Simulation summary

| Crystal | Space group | Functional | Volume [Å³/atom] | measured |
|---|---|---|---|---|
| In2Al3As3P2 | Imm2 | MACE-MPA-0 (machine-learned potential) | 24.3 | - |
| Na2TaAsO6 | R-3 | MACE-MPA-0 (machine-learned potential) | 11.1 | - |
| ordered Ge0.25Si0.75 | Cm, #8 | r2SCAN | 20.7 | - |
| CSi2 | Imma, #74 | PBE | 12.5 | - |
| In2GaAlO6 | R3, #146 | SevenNet-0 (machine-learned potential) | 11.1 | - |
| TiRuV4W2O20 | Pm, #6 | r2SCAN+rVV10 | 15.0 | - |
| zinc-blende HgTe | - | r2SCAN | 35.5 | volume = 33.50 Å³/atom (diffraction) |
| ZnSiSb2 | R3m, #160 | PET-OMAD-S (machine-learned potential) | 27.3 | - |
| beta-SrSi2 | I4_1/amd, #141 | SevenNet-0 (machine-learned potential) | 23.2 | volume = 22.63 Å³/atom (diffraction) |
| CoNi2Ge6 | Immm, #71 | MACE-MPA-0 (machine-learned potential) | 15.7 | - |
| ordered In0.6Al0.4P | I-4m2, #119 | PET-OMAD-S (machine-learned potential) | 23.3 | - |
| rhombohedral LaAlO3 | R-3c | PET-MAD-S 1.6 (machine-learned potential) | 10.8 | volume = 10.85 Å³/atom (diffraction) |